First-principles data

Q: What does r2SCAN+rVV10 give for silver thiophosphate in Pmn21?
A: The cell volume per atom is 20.9 A^3/atom.
In experiments on it, the volume is 21.32 Å³/atom (diffraction).

Q: What does r2SCAN+U give for Li3Co2RuO6 in C2/m?
A: The cell volume per atom is 9.2 A^3/atom.

Q: What does r2SCAN+rVV10 give for Tl2SeS in Fmmm?
A: The cell volume per atom is 27.1 A^3/atom.

Task: estimate the r2SCAN+U result for Pb3Mn5V2O16 in P-3m1.
Answer: cell volume per atom 12.5 A^3/atom
In experiments on it, the volume is 12.65 Å³/atom (diffraction).

Q: What does r²SCAN give for LaAuAl in Imm2?
A: The cell volume per atom is 23.7 A^3/atom.

Q: What does r²SCAN give for HgPd2S3 in P-3m1?
A: The cell volume per atom is 19.1 A^3/atom.

Task: estimate the r²SCAN result for La2CuBr in R-3m (no spin).
Answer: cell volume per atom 29.4 A^3/atom

Task: estimate the r2SCAN+U result for CsMnF4 in P-62m.
Answer: cell volume per atom 17.5 A^3/atom
As measured, CsMnF4 (P4/nmm) has a volume of 16.66 Å³/atom (diffraction).

Task: estimate the r²SCAN result for NaPt4As2 in Amm2.
Answer: cell volume per atom 20.2 A^3/atom

Q: What does r²SCAN give for AgSH in P212121?
A: The cell volume per atom is 18.4 A^3/atom.

Q: What does r²SCAN give for KZnBi2 in I4/mmm?
A: The cell volume per atom is 33.4 A^3/atom.

Q: What does r2SCAN+U give for CaMn4O5 in I-4?
A: The cell volume per atom is 13.9 A^3/atom.